Measurements on undoped Ga2Se3 (β, Cc) find a band gap of 2.04 eV (77 K, indirect, electroabsorption). A Cl_Se center (site 2 of 3) in monoclinic gallium(III) selenide (1 in 30) was studied in r²SCAN, where its theoretical widest gap near the Fermi level equals 1.497 eV and its theoretical gap between filled and empty levels equals 0.000 eV.

As measured, Mg0.5Zn0.5O (alloy, P63mc) has a band gap of 4.5 eV (film). Within r2SCAN+rVV10, a H_i (q = 0) center in ordered Mg0.5Zn0.5O (Pmc2_1) (32-atom cell) is found to have a theoretical widest gap near the Fermi level of 1.846 eV and a theoretical gap between filled and empty levels of 0.000 eV.

Within r²SCAN, an Al_Sn center (site 2 of 3) in Sn3Ge4Se2Te5 (Cm) (1 in 9) is found to have a theoretical widest gap near the Fermi level of 0.238 eV and a theoretical gap between filled and empty levels of 0.000 eV.

Within HSE06, P substituting for N (next to 1 In, 3 Sc and 2 Y) in Y2Sc3In3N8 (Cmm2) (1 in 16) is found to have a theoretical widest gap near the Fermi level of 1.987 eV and a theoretical gap between filled and empty levels of 1.987 eV.

Pt substituting for Ge in ilmenite-type ZnGeO3 (R-3) (1 in 8) was studied in revPBE0, where its theoretical widest gap near the Fermi level equals 4.465 eV and its theoretical gap between filled and empty levels equals 4.465 eV.

As measured, BP (F-43m) has a band gap of 2.0 eV (298 K). Within rev-vdW-DF2, wurtzite BP (P63mc) is found to have a theoretical widest gap near the Fermi level of 1.176 eV and a theoretical gap between filled and empty levels of 1.176 eV.

Within HSE06, a N_O center (next to 3 Li and 3 Nb) in cation-ordered rock-salt lithium orthoniobate (1 in 16) is found to have a theoretical widest gap near the Fermi level of 2.517 eV, a theoretical gap between filled and empty levels of 2.179 eV, a net spin moment of the cell of 1 μB and a largest spin moment on one atom of 0.526 μB.

Within HSE06, Cd3ZnS2Se2 (Cmm2) is found to have a theoretical widest gap near the Fermi level of 1.884 eV and a theoretical gap between filled and empty levels of 1.884 eV.

Hf substituting for V in tetragonal zircon BiVO4 (I41/amd) (25% Hf) was studied in HSE06, where its theoretical widest gap near the Fermi level equals 3.120 eV and its theoretical gap between filled and empty levels equals 0.000 eV.

Within HSE06+D3(BJ), S substituting for Cl in ZrCl2I2 (P2/c) (1 in 12) is found to have a theoretical widest gap near the Fermi level of 1.474 eV, a theoretical gap between filled and empty levels of 1.348 eV, a net spin moment of the cell of 1 μB and a largest spin moment on one atom of 0.401 μB.

Within HSE06, ErAgW2O8 (C2/m) (remark: doubtful) is found to have a theoretical widest gap near the Fermi level of 4.415 eV.

When undoped LiNbO3 (ferroelectric, R3c) is measured, the optical gap is 3.78 eV (direct, optical absorption). Within HSE06, a Zn_Nb center in rhombohedral lithium niobate (R3c) (1 in 8) (remark: doubtful) is found to have a theoretical widest gap near the Fermi level of 2.192 eV.

lead zirconate (P2_1/c) was studied in HSE06, where its theoretical widest gap near the Fermi level equals 3.966 eV and its theoretical gap between filled and empty levels equals 3.966 eV.

Within CAM-B3LYP, silver selenate (Fddd) is found to have a theoretical widest gap near the Fermi level of 5.317 eV and a theoretical gap between filled and empty levels of 5.317 eV.

GeSH2 (Cm) was studied in B3PW91, where its theoretical widest gap near the Fermi level equals 3.524 eV and its theoretical gap between filled and empty levels equals 3.524 eV.

GaAlBAs3 (Imm2) was studied in HSE06, where its theoretical widest gap near the Fermi level equals 1.570 eV and its theoretical gap between filled and empty levels equals 1.570 eV.

Within HSE06, a Sb_P center in Zn2PBr (I-42d) (1 in 10) is found to have a theoretical widest gap near the Fermi level of 2.478 eV and a theoretical gap between filled and empty levels of 2.478 eV.

Within r2SCAN+D4, K2CuBr3 (Pnma) is found to have a theoretical widest gap near the Fermi level of 2.443 eV and a theoretical gap between filled and empty levels of 2.443 eV.

ordered PbSe0.625Te0.375 (R-3m) was studied in HSE06, where its theoretical widest gap near the Fermi level equals 0.922 eV and its theoretical gap between filled and empty levels equals 0.922 eV.

Within HSE06, a Bi_V center in MgVO3 (Cmcm) (1 in 8) (remark: doubtful) is found to have a theoretical widest gap near the Fermi level of 2.752 eV.

As measured, undoped LaBr3 (P63/m) has an optical gap of 5.4 eV (10 K, synchrotron luminescence excitation spectra). Within evGW@r2SCAN, Se substituting for Br in hexagonal LaBr3 (P63/m) (1 in 18) is found to have a theoretical widest gap near the Fermi level of 3.095 eV and a theoretical gap between filled and empty levels of 2.911 eV.

In4GaAl2As7 (R3m) was studied in mBEEF, where its theoretical widest gap near the Fermi level equals 0.337 eV and its theoretical gap between filled and empty levels equals 0.337 eV.

Sc5AlN6 (Pmmm) was studied in HSE06, where its theoretical widest gap near the Fermi level equals 1.167 eV and its theoretical gap between filled and empty levels equals 1.167 eV.

Ba3Mn3Zn3Se8S (P1) (middle pair) was studied in PBE0 (remark: not the ground state), where its theoretical widest gap near the Fermi level equals 2.796 eV, its theoretical gap between filled and empty levels equals 2.796 eV, its net spin moment of the cell equals 30 μB and its largest spin moment on one atom equals 4.673 μB.